First-principles data

trigonal Y2NAs in P3m1, No. 156 / PET-OMat-S (machine-learned potential) / atomic volume: 24.8 A^3/atom
tetragonal Sr2ZrSnO6 (strontium zirconium tin oxide) in P4/mbm, No. 127 / r²SCAN / atomic volume: 13.6 A^3/atom
triclinic AgSnF6 (silver tin fluoride) in P-1, No. 2 / PBEsol / atomic volume: 15.0 A^3/atom [experiment: volume 14.73 Å³/atom (diffraction)]
rhombohedral ordered In0.5Ga0.5P0.5Sb0.5 in R3m, No. 160, -0.8% [0001] uniaxial strain / PET-OMat-S (machine-learned potential) / atomic volume: 28.4 A^3/atom
orthorhombic intermetallic W5Ta in Cmmm, No. 65 / EAM (force field) / atomic volume: 16.1 A^3/atom
tetragonal Cd4NSbBr2 in I-4m2, No. 119 / PBEsol / atomic volume: 23.5 A^3/atom
L21 InAu2Lu / LDA / atomic volume: 19.1 A^3/atom [experiment: volume 19.84 Å³/atom (diffraction)]
monoclinic TaPt2Te6 (tantalum platinum telluride) in C2/m, No. 12, at 1.5 GPa / rev-vdW-DF2 / atomic volume: 25.8 A^3/atom
rhombohedral Zr2PO in R-3m, No. 166, at 7.5 GPa / PBEsol / atomic volume: 14.2 A^3/atom
hexagonal YAgO3 (yttrium silver oxide) in P6_3cm, No. 185, at 16 GPa / SCAN / atomic volume: 12.5 A^3/atom
WPtSe4 in P2/m / rVV10 / atomic volume: 22.6 A^3/atom
GaAl2BAs4 in Cm / LDA / atomic volume: 19.9 A^3/atom